crystal	space group	case	method	remark	result	measured
MnVO3	Cc	-	a test of r²SCAN+U's magnetic order (no splitting calculated)	not an altermagnet	mean altermagnetic spin-splitting energy calculated with the HSE06 hybrid functional 0.000 eV	-
CuNb2Te4	Pm	-	DFT (r2SCAN)	-	shear modulus 32 GPa; Young's modulus of elasticity 82 GPa	-
Y2NiSnSe6	C2	-	r²SCAN+rVV10	-	theoretical density 5.35 g cm⁻³; energy relative to the most stable decomposition products 59 meV atom⁻¹; atomisation energy per atom 4.57 eV per atom; DOS at the Fermi level 0.16 per eV per atom	-
Ti2Mn3Al	C2/m	-	DFT (r2SCAN)	-	theoretical density 5.47 g cm⁻³; atomisation energy per atom 3.97 eV per atom; DOS at the Fermi level 0.971 per eV per atom	-
Ti3Mn3O	Fd-3m	-	DFT (r2SCAN)	the magnetic order is undecided	net magnetization 0.00 μ_B/atom	-
Tl4SiO4	I41/a	-	hybrid DFT (HSE06)	-	computed band gap 3.06 eV	-
AgZnAlO3	P4/nmm	-	DFT (r2SCAN)	-	theoretical density 5.94 g cm⁻³; energy relative to the most stable decomposition products 311 meV atom⁻¹; atomisation energy per atom 4.43 eV per atom; DOS at the Fermi level 0.14 per eV per atom	-
Ti3B	Pnma	-	DFT (r2SCAN)	-	largest atomic magnetic moment 0.33 μ_B; μ0M 0.00 T; modulus of the electron spin polarization P(EF) 0.00 %; energy change from FM to the most stable non-FM ordering -4 meV per magnetic atom	-
YFe3	R-3m	-	DFT (r2SCAN)	-	cell volume per atom 15.8 Å³ per atom	-
Hg4SiO4	P-1	-	r²SCAN+rVV10	-	E_f -1.21 eV per atom	-
NiGa2O4	Imma	-	r²SCAN+U	-	computed Eg (direct) 2.05 eV	NiGa2O4 (alloy, Fd-3m): band gap = 3.8 eV (film, spectroscopic ellipsometry)
FeF3	P21/m	-	r²SCAN+U	-	largest atomic magnetic moment 4.09 μ_B; μ0M 0.00 T; energy change from FM to the most stable non-FM ordering -126 meV per magnetic atom	FeF3 (R-3c): saturation magnetisation = 0.004 T (300 K, weak ferromagnetic moment); FeF3 (pyrochlore, Fd-3m): ordered moment = 3.32 μB (for Fe, neutron diffraction)
AcTiO3	Pm-3m	-	DFT (r2SCAN)	-	theoretical density 8.40 g cm⁻³; energy relative to the most stable decomposition products 5 meV atom⁻¹; atomisation energy per atom 6.85 eV per atom; DOS at the Fermi level 0.35 per eV per atom	-
CuMnOSe	P-1	-	r²SCAN+rVV10	-	E_f -1.06 eV per atom	-
Cu2Se3	P63/mmc	-	r²SCAN+rVV10	-	theoretical density 6.70 g cm⁻³; energy relative to the most stable decomposition products 146 meV atom⁻¹; atomisation energy per atom 3.29 eV per atom; DOS at the Fermi level 0.64 per eV per atom	-
CuIn2GaO5	P-6m2	-	DFT (r2SCAN)	-	net magnetization 0.00 μ_B/atom	-
NiPt	Pmma	-	DFT (r2SCAN)	-	theoretical density 16.01 g cm⁻³; energy relative to the most stable decomposition products 20 meV atom⁻¹; atomisation energy per atom 5.28 eV per atom; DOS at the Fermi level 0.90 per eV per atom	-
ErFe3N4	P3121	-	DFT (r2SCAN)	4f moments left out; the magnetic order is undecided	largest atomic magnetic moment 3.35 μ_B; μ0M 0.21 T	-
SrAg5Bi3	P6mm	-	DFT (r2SCAN)	-	theoretical density 9.12 g cm⁻³; energy relative to the most stable decomposition products 170 meV atom⁻¹; atomisation energy per atom 2.62 eV per atom; DOS at the Fermi level 0.34 per eV per atom	-
ThMn2Ge2	I4/mmm	-	DFT (r2SCAN)	-	cell volume per atom 18.9 Å³ per atom	-
Cu3In2Sb4	P4/mmm	-	r²SCAN+rVV10	-	theoretical density 7.55 g cm⁻³; energy relative to the most stable decomposition products 219 meV atom⁻¹; atomisation energy per atom 3.08 eV per atom; DOS at the Fermi level 0.45 per eV per atom	-
CuMoO3	C2/c	-	r²SCAN+U	-	cell volume per atom 10.8 Å³ per atom	-
TaSbO5	P-1	without spin polarization	r²SCAN+rVV10	-	computed Eg (direct) 3.53 eV	-
SrFe4C3	P4/mmm	-	DFT (PBEsol)	the magnetic order is undecided	largest atomic magnetic moment 0.78 μ_B; μ0M 0.00 T; modulus of the electron spin polarization P(EF) 0.00 %; energy change from FM to the most stable non-FM ordering -1 meV per magnetic atom	-
Fe2PdSi2	C2/m	-	DFT (r2SCAN)	-	cell volume per atom 13.5 Å³ per atom	-
MgAu2S2	P41212	-	r²SCAN+rVV10	-	E_f -0.67 eV per atom	-
BaSn	Pm-3m	-	DFT (r2SCAN)	-	E_f -0.62 eV per atom	-
Cr2InAs3	R3m	-	r²SCAN+rVV10	-	net magnetization 0.06 μ_B/atom	-
WBO4	I41/amd	-	r²SCAN+U	-	theoretical density 8.05 g cm⁻³; energy relative to the most stable decomposition products 27 meV atom⁻¹	-
Cs8In11I	R-3c	-	r²SCAN+rVV10	-	computed Eg (direct) 0.89 eV	-
pyrochlore Lu2V2O7	Fd-3m	-	r²SCAN+U	-	net magnetization 0.18 μ_B/atom	net moment = 0.176 μB/atom (at 5 K, by magnetisation measurements, on a polycrystal)
Mn2As2Se5	P63/mmc	-	r²SCAN+rVV10	-	net magnetization 0.00 μ_B/atom	-